Simulation summary

indium aluminum oxide (InAl₃O₆) (#146), ε_biax = +1.5% in the (101̄0) plane, all other strains zero; PBEsol; ⟨dNN⟩ 1.919 Å; shortest center-to-vertex distance in the In coordination polyhedron 2.080 Å; distance from indium to the furthest atom in its first coordination sphere 2.303 Å
fluorite-type magnesium fluoride; SevenNet-0 (machine-learned potential); formation energy from the elements -3.34 eV/atom; vs measured: MgF2 (P42/mnm): formation enthalpy = -1123.4 kJ/mol (298 K)
cadmium mercury sulfide (Cd₃HgS₄) (#156), +2% [112̄0] uniaxial strain, lateral dimensions fixed; Stillinger-Weber (force field); strain energy Es 3.483 meV per atom; uniaxial tensile stress (negative in compression) 2.199 GPa
B2NP (P3m1), at 1.5 GPa; GFN1-xTB (tight binding); electronic DOS in a window of about ±0.4 eV centered on the Fermi energy 0.199 states/eV per atom
Co-Au-Sn compound Co₅AuSn₂ (#38); PBEsol; magnetization M 0.58 Bohr magnetons per atom
α-silicon nitride, -1.5% equibiaxial strain in (101̄0); r²SCAN; mean electronic dielectric constant ε∞ 4.011; vs measured: unstrained Si3N4 (amorphous): electronic permittivity = 4.2
Al-Co-Cu compound Al₂CoCu (#123), +2.4% [110] uniaxial strain, lateral dimensions fixed; PBEsol (remark: without LO-TO splitting); maximum zone-center phonon frequency (no LO-TO splitting) 354 cm^-1
Na₄Br₃Cl (#221); PET-OMAD-S (machine-learned potential); formation energy from the elements -1.70 eV/atom
sodium osmium calcium oxide (NaOsCa₂O₆) (#225); rVV10; electronic DOS in a window of about ±0.2 eV centered on the Fermi energy 0.454 states/eV per atom; spin polarization P close to the Fermi level 25.53 %; maximum spin magnetic moment on a single atom 0.193 Bohr magnetons
Cu2GaAlO4 (Pnnm), -3% biaxial strain in the (001) plane; PBEsol; unit cell dimension a 4.903 Å; b-axis lattice constant 11.01 Å; lattice parameter c 2.979 Å; density 5.941 g/cm³; ⟨dNN⟩ 1.825 Å; shortest center-to-vertex distance in the Ga coordination polyhedron 1.939 Å
Mn-Fe-Pt-Ni compound MnFe₂Pt₄Ni₅ (#47); PBEsol; electronic DOS in a window of about ±0.4 eV centered on the Fermi energy 0.878 states/eV per atom; spin polarization P close to the Fermi level -31.30 %; maximum spin magnetic moment on a single atom 3.401 Bohr magnetons
Ru-Pt-Ni compound Ru₂PtNi (#10), at 12 GPa; PBE; volume per atom 13.1 Å^3/atom
ZrAl3-type Pd₃In; LDA (remark: doubtful); electronic DOS in a window of about ±0.2 eV centered on the Fermi energy 0.367 states/eV per atom
Nb₂CN (#44), +1.5% equibiaxial strain in (010); PBE; calculated bandgap energy 0.00 eV
Mo₂P₃F₃ (#65); PET-MAD-S 1.6 (machine-learned potential) (remark: without LO-TO splitting); maximum zone-center phonon frequency (no LO-TO splitting) 517 cm^-1
cuprite (copper(I) oxide); PBEsol; me* 0.95 m_e; vs measured: electron mass = 0.99 m_e (cuprite, polaron mass, uncorrected)
Sr2GaVO6 (Fm-3m); HSE06; calculated bandgap energy 2.82 eV
GeSiN₂O (#8); PET-MAD-S 1.6 (machine-learned potential); volume per atom 12.7 Å^3/atom
InAl₂As₂P (#156); PBEsol; volume per atom 23.7 Å^3/atom
Ga2ScN3 (P63mc), +2.4% uniaxial strain along [11-20]; PBE; volume per atom 12.8 Å^3/atom
Ni-Cu-Al compound NiCu₅Al₂ (#166), -2% equibiaxial strain in (112̄0); PBEsol; electronic DOS in a window of about ±0.2 eV centered on the Fermi energy 0.306 states/eV per atom; direction-averaged in-plane stress σip (positive for tension) -6.952 GPa
palladium platinum nickel silicide (PdPtNi₂Si₄) (#6), +4.5% [010] uniaxial strain, lateral dimensions fixed; PBEsol; electronic DOS in a window of about ±0.2 eV centered on the Fermi energy 0.260 states/eV per atom; strain energy Es 18.16 meV per atom; uniaxial tensile stress (negative in compression) 9.466 GPa
cadmium zinc oxide (CdZnO₂) (#8), -2% equibiaxial strain in (001); PBEsol; strain energy Es 3.830 meV per atom; direction-averaged in-plane stress σip (positive for tension) -2.346 GPa
yttrium chloride (#176), at 1 GPa; PBEsol; me* 1.06 m_e
AuCuAl2O4 (P-6m2); PBE; density 7.224 g/cm³; ⟨dNN⟩ 1.937 Å; unit cell dimension a 2.910 Å; lattice parameter c 11.87 Å; mean bond length between the Au site and its 2 nearest neighbours 2.139 Å
Al₄SbP₃ (#215), -1% strain applied along the [001] axis; PBEsol; lowest zone-centre optic mode frequency (negative when imaginary) 94.02 cm^-1
Sr2TiMnO6 (Fm-3m); LDA (remark: doubtful); me* 0.50 m_e
RhCo (R-3m); revTPSS; volume per atom 12.2 Å^3/atom
Mo₃VS₂Te₆ (#25), -1.5% equibiaxial strain in (010); rev-vdW-DF2 (remark: doubtful); electronic DOS in a window of about ±0.4 eV centered on the Fermi energy 0.332 states/eV per atom; strain energy Es 5.043 meV per atom
Bi₂Sc₂SeS₃Te₂, isolated sheet; PBE; EA 5.13 eV
tellurium (#221), at 4.5 GPa; LDA; volume per atom 28.6 Å^3/atom; vs measured: Te (P3221) at ambient pressure: volume = 33.77 Å³/atom (diffraction)
hafnium molybdenum nitride (HfMo₂N₃) (#194); WC; electronic DOS in a window of about ±0.4 eV centered on the Fermi energy 0.349 states/eV per atom